Calculated properties

| formula | space group | system | functional | remark | result | observed |
|---|---|---|---|---|---|---|
| monoclinic ordered Zr$_{0.5}$Hf$_{0.5}$O$_{2}$(010) slab | P2$_{1}$/m, No. 11 | 3.4 Å thick film | HSE06@PBE | - | VBM depth below vacuum 8.44 eV | - |
| tetragonal ordered Hf$_{0.5}$Zr$_{0.5}$SiO$_{4}$ | I$\bar{4}$m2, No. 119 | neutral silicon vacancy ($\mathrm{V_{Si}}$) (site 1 of 2), 36-site supercell | WC | - | net μ$_{spin}$ per cell 4 μB; largest local magnetic moment (spin contribution) 0.807 μB | - |
| hexagonal cadmium monosulfide(11$\bar{2}$0) slab | - | 6.2 Å thick film | r²SCAN | - | calculated bandgap energy 2.43 eV | bulk CdS (P63mc): band gap 2.42 eV |
| IrO2 | P42/mnm | neutral O interstitial, 24-atom cell, O-rich | PBEsol | - | defect formation energy 3.56 eV | - |
| orthorhombic CoFe(010) slab | Cmmm, No. 65 | 8.1 Å thick film | PBE | - | DOS within ~0.2 eV of E$_{F}$ 0.896 states/eV per atom; spin polarization P close to the Fermi level -69.13 %; largest local magnetic moment (spin contribution) 2.854 μB | - |
| monoclinic ordered Cs$_{2}$Sb$_{1.5}$AsP$_{0.5}$ | Cm, No. 8 | - | PBE | - | mass per unit volume 3.822 g/cc; nearest-neighbor distance averaged over all atoms 3.031 Å; unit cell dimension a 10.05 Å; b lattice parameter 11.09 Å; unit-cell parameter c 9.768 Å; β (conventional cell) 120.7 deg | - |
| FeCl3 | P312 | sheet, 2 layers | rev-vdW-DF2 | - | net magnetization 1.25 μB per atom | - |
| monoclinic Ga$_{6}$PAs$_{2}$Sb$_{3}$ | Pm, No. 6 | neutral gallium vacancy ($\mathrm{V_{Ga}}$) (site 4 of 6), 24-atom supercell, elemental reference states | PET-OMat-S (machine-learned potential) | - | defect formation energy 2.83 eV | - |
| orthorhombic ordered WGe$_{0.5}$Si$_{1.5}$ | Amm2, No. 38 | - | PBEsol | - | unit cell dimension a 4.570 Å; b lattice parameter 4.574 Å; unit-cell parameter c 7.918 Å; mass per unit volume 10.53 g/cc; nearest-neighbor distance averaged over all atoms 2.611 Å; separation of the closest pair of atoms 2.591 Å | - |
| orthorhombic SnSi$_{5}$ | Imm2, No. 44 | - | HSE06 | - | calculated bandgap energy 0.90 eV | - |
| trigonal ordered PtS$_{0.75}$Se$_{1.25}$ | P3m1, No. 156 | neutral selenium vacancy ($\mathrm{V_{Se}}$) (site 2 of 5), 36-atom supercell, elemental reference states | PBE | doubtful: it includes the strain energy of another functional's geometry | defect formation energy 1.42 eV | - |
| Mo4SeS3Te4 | - | sheet | HSE06 | doubtful | conduction band minimum below the vacuum level 4.43 eV | - |
| orthorhombic ordered Sn$_{0.5}$Si$_{0.5}$O$_{2}$(010) slab | Cmmm, No. 65 | 13.0 Å thick film | PBE | - | conduction band minimum below the vacuum level 5.85 eV | - |
| trigonal GaAl$_{2}$AsSb$_{2}$(11$\bar{2}$0) slab | P3m1, No. 156 | 6.4 Å thick film | revPBE | - | VBM depth below vacuum 4.84 eV | - |
| cubic ordered Mg$_{0.5}$Zn$_{0.5}$Ga$_{2}$O$_{4}$ | F$\bar{4}$3m, No. 216 | - | PBEsol | - | calculated bandgap energy 2.80 eV | Mg0.5Zn0.5Ga2O4 (alloy, spinel, Fd-3m): band gap 4.75 eV (single crystal) |
| NbWS2Se2 | P3m1 | Sb substituting for Nb, 1 in 4 | SCAN | - | DOS within ~0.4 eV of E$_{F}$ 0.235 states/eV per atom | - |
| orthorhombic PtNiGeSi(100) slab | Pmn2$_{1}$, No. 31 | 3.6 Å thick film | PBE | - | DOS at the Fermi level 0.692 states/eV per atom | - |
| trigonal Ni$_{2}$In$_{3}$(10$\bar{1}$0) slab | P$\bar{3}$m1, No. 164 | 3.8 Å thick film | PBEsol | - | surface energy per unit area 1.44 J/m^2 | - |
| alpha-cristobalite germanium(IV) oxide(001) slab | P4$_{1}$2$_{1}$2, No. 92 | 5.5 Å thick film | HSE03 | - | VBM depth below vacuum 9.18 eV | - |
| hcp aluminium(10$\bar{1}$0) slab | - | 7.4 Å thick film | PBE | - | vacuum work function 4.21 eV | Al (Fm-3m): work function 4.41 eV |
| monoclinic ordered Ge$_{0.5}$Si$_{0.5}$O$_{2}$(001) slab | P2$_{1}$/c, No. 14 | 4.7 Å thick film | PBE+D3(BJ) | - | conduction band minimum below the vacuum level 4.01 eV | - |
| rhombohedral TiTaCN | R3m, No. 160 | phosphorus dopant on a nitrogen site ($\mathrm{P_{N}}$), x_P = 25% | PBEsol | - | DOS within ~0.4 eV of E$_{F}$ 0.326 states/eV per atom | - |
| Cd | - | (001) film, about 11 Å thick | PBE | - | vacuum work function 4.16 eV | - |
| orthorhombic platinum monosilicide | Pnma, No. 62 | gallium dopant on a silicon site ($\mathrm{Ga_{Si}}$), x_Ga = 25% | PBEsol | - | unit cell dimension a 5.577 Å; b lattice parameter 3.585 Å; unit-cell parameter c 6.014 Å; mean dopant–neighbour distance over the 8 closest atoms 2.633 Å; change in average atomic volume 0.927 % | - |